DFT results

- CsPSSe2 [Immm], (110) surface, 11.4 Å film: hybrid DFT (HSE06) γ_surf 0.05 J/m^2
- Ti4W intermetallic [P21/m, #11], (0 1 0) facet, 4.6 Å thick film: EAM (force field) γ_surf 1.55 J/m^2
- ordered BeSn0.5Si0.5P2 [I-4, #82], (1 0 0) facet, 10.5 Å thick film: HISS calculated bandgap 0.25 eV
- FePd2Au [P4/mmm]: PBEsol+SOC density of states N(E) averaged over approximately E_F ± 0.2 eV 0.694 states/eV per atom, largest single-site spin moment (m_max) 3.010 μ_B, maximum magnitude of the site-projected orbital moment 0.065 μ_B
- CuMg2As2O8 [P-1, #2], (0 0 1) facet, 6.2 Å thick film: DFT-PBEsol net spin moment 0.08 μB/atom
- MgYSn2 intermetallic [P4/mmm, #123], neutral antisite Mg on the Sn sublattice, 32-atom supercell, referenced to the pure elements: r2SCAN+SOC E_f 0.19 eV
- Ca2SiO4 [C2/c, #15]: r2SCAN+D3(BJ) atomic volume 13.2 Å^3/atom; vs measured: Ca2SiO4 (P21/c): volume = 12.32 Å³/atom (diffraction)
- InSrClBr2 [P21/m, #11]: HSE12+SOC calculated smallest direct gap 3.987 eV
- Y2Co2Zn [P4/mbm], Ga substituting for Zn, 1 in 6: r2SCAN+rVV10 (remark: doubtful: it includes the strain energy of another functional's geometry) substitution energy -2.17 eV
- RuCuGa2 intermetallic [P4/mmm, #123]: TM density of states N(E) averaged over approximately E_F ± 0.2 eV 0.302 states/eV per atom, average band velocity magnitude at E_F 6.431 10⁵ m/s
- TaAlTiNaO6 [R3, #146]: DFT-PBEsol net spin moment 0.10 μB/atom
- Hf2Au3Cu [P4mm], (110) surface, 7.4 Å film: r2SCAN+rVV10 WF 4.51 eV
- Mg2B [P-3m1], Al substituting for B, 1 in 18: MACE-MPA-0 (machine-learned potential) substitution energy 1.79 eV
- Ca2AgCu3Sn4 intermetallic [C222, #21]: hybrid DFT (HSE06) density of states N(E) averaged over approximately E_F ± 0.4 eV 0.321 states/eV per atom
- CaTaGe (calcium tantalum germanide) [P4/nmm, #129], neutral C in an interstitial position, 24-atom supercell, referenced to the pure elements: SevenNet-0 (machine-learned potential) E_f -0.46 eV
- Al2Ga2BN5 [Imm2, #44]: PET-OMat-S (machine-learned potential) G_Hill 110.2 GPa, VRH-averaged elastic modulus E 280.4 GPa, Poisson's ratio from the Hill-averaged bulk and shear moduli 0.272, Vickers hardness (empirical model) 16.65 GPa